DFT results

PbGe9 (#44) ([100] axis strained uniaxially by -3%) was studied in DFT (PBE), where its D(E) averaged from about 0.2 eV below to about 0.2 eV above EF equals 0.082 states/eV per atom, its strain energy equals 6.451 meV per atom and its axial stress under uniaxial loading (tensile positive) equals -2.768 GPa.

ZrHfSiGe (#25) was studied in DFT (PBEsol), where its ΔEf equals -0.59 eV atom⁻¹.

Within DFT (PBE), berlinite AlPO4 (P3221) (remark: doubtful) is found to have a hole eff. mass (directional harmonic avg.) of 3.958 m_e.

ZrSn2PtS8 (#12) was studied in HSEsol, where its calculated band-gap energy equals 1.51 eV.

A sheet of NbMo2ReS8 (+2% biaxial strain in its plane) was studied in GLLB-SC, where its calculated minimum vertical band gap equals 1.456 eV.

Within mBJ, ordered AlP0.5As0.5 (#160) ([11-20] axis strained uniaxially by +0.75%) is found to have a calculated minimum vertical band gap of 2.779 eV.

Within MACE-MPA-0 (machine-learned potential), Au4GeSiSb4 (Amm2) is found to have a bulk modulus B of 49 GPa.

Within DFT-LDA, ordered Ga0.4Al0.6P (#160) is found to have a D_calc of 3.123 g/cm3, a mean NN distance of 2.346 Å, a lattice parameter a of 3.836 Å, a lattice parameter c of 46.98 Å and an average distance from the P site to its 4 nearest neighbors of 2.349 Å.

RuNiGeSi (#31) ([100] axis strained uniaxially by -2%) was studied in MACE-MPA-0 (machine-learned potential), where its average volume per atom equals 13.7 A^3/atom.

Within PW91, HfTi2NbN4 (P4mm) is found to have a D(E) averaged from about 0.2 eV below to about 0.2 eV above EF of 0.401 states/eV per atom.

ordered Sn0.5Ge0.5O (#129) (+1.5% isotropic strain within the (001) plane) was studied in rev-vdW-DF2, where its lowest zone-center optical phonon frequency (negative if imaginary) equals -72.41 cm^-1.

A two-dimensional crystal of TaSnS4 (biaxial in-plane strain ε = -1.2%) was studied in DFT (PBE) (remark: doubtful), where its strain energy equals 2.781 meV per atom.

Ag2AlGaTe4 (I-4) was studied in MS2, where its ΔEf equals -0.30 eV atom⁻¹.

Within PET-OMAD-S (machine-learned potential), CSi3 (P-4m2) is found to have a lowest zone-center optical phonon frequency (negative if imaginary) of 208.3 cm^-1.

Within r2SCAN+D3(BJ), ordered NbSe0.5Te1.5 (#156) is found to have a D(E) averaged from about 0.2 eV below to about 0.2 eV above EF of 0.976 states/eV per atom.

Within DFT (PBEsol), La2OSe2 (#14) (+1.6% biaxial (001) strain at constant perpendicular cell length) is found to have a mean NN distance of 2.644 Å, a shortest center-to-vertex distance in the La coordination polyhedron of 2.398 Å and a largest La–ligand distance in the first coordination shell of 2.473 Å.

Within Tersoff (force field), 6H-SiC (initial structure: P63mc, variant 2) is found to have an average volume per atom of 10.4 A^3/atom. Experiment gives it a volume of 10.36 Å³/atom (6-layer polytype, diffraction).

Within DFT (PBEsol), HfTiGe2 (Pmma) is found to have a largest Ge–ligand distance in the first coordination shell of 3.093 Å.

Within DFT (PBE), ordered Ga0.375Al0.625As (#156) is found to have an average volume per atom of 23.7 A^3/atom.

Nb3VC2 (#156) ([0001]–[11-20] shear strain: +1.2%) was studied in DFT (PBE), where its mean NN distance equals 2.146 Å, its shortest center-to-vertex distance in the V coordination polyhedron equals 2.072 Å and its largest V–ligand distance in the first coordination shell equals 2.077 Å.

ordered Ga0.5Al1.5S3 (#8) was studied in SevenNet-0 (machine-learned potential), where its average volume per atom equals 19.2 A^3/atom.

Within r2SCAN meta-GGA, TiNb3Cu6Al2 (P-3m1) is found to have a D(E) averaged from about 0.4 eV below to about 0.4 eV above EF of 0.652 states/eV per atom.

Within DFT-LDA, Ni4AgCuSn2 (#166) (+1.6% isotropic strain within the (0001) plane) is found to have a D(E) averaged from about 0.2 eV below to about 0.2 eV above EF of 0.592 states/eV per atom.

Within PBE+U, BaCrMnO4 (Pmn21) is found to have a lattice parameter a of 12.38 Å, a b-axis lattice constant of 5.468 Å and a lattice parameter c of 5.928 Å.

Within DFT (PBE), Zr3Fe4Sb2 (P-62m) (at 1.5 GPa) is found to have a D(E) averaged from about 0.2 eV below to about 0.2 eV above EF of 0.793 states/eV per atom.

Within MACE-MPA-0 (machine-learned potential), Ba4GaTaO8 (#12) ([100] axis strained uniaxially by +3.6%) is found to have an average volume per atom of 16.6 A^3/atom.

NaScF4 (#166) was studied in DFT-LDA, where its average volume per atom equals 11.3 A^3/atom. In experiments on NaScF4 (P31), the volume is 12.50 Å³/atom (293 K, diffraction).

W2Mo2Se3Te5 (#156) (+1.6% isotropic strain within the (0001) plane) was studied in DFT-LDA (remark: doubtful: the gap is so narrow that the bands may be crossed or inverted), where its calculated minimum vertical band gap equals 0.123 eV.

A sheet of CoCl2 (-1.5% uniaxial strain along a shortest lattice vector) was studied in SevenNet-0 (machine-learned potential) (remark: without LO-TO splitting), where its top zone-centre optical mode equals 224 cm^-1.

MoO3 (#63) (+1% isotropic strain within the (010) plane) was studied in rev-vdW-DF2, where its strain energy equals 3.044 meV per atom and its average in-plane stress (tensile positive) equals 4.010 GPa.

WP2 (#12) (+1.6% [010] uniaxial strain, lateral dimensions fixed) was studied in DFT (PBEsol), where its D(E) averaged from about 0.2 eV below to about 0.2 eV above EF equals 0.289 states/eV per atom, its strain energy equals 3.686 meV per atom and its axial stress under uniaxial loading (tensile positive) equals 5.063 GPa.

Within DFT (PBE), PbSnSeTe (#123) (-1% isotropic strain within the (001) plane) is found to have a strain energy of 2.503 meV per atom and an average in-plane stress (tensile positive) of -1.249 GPa.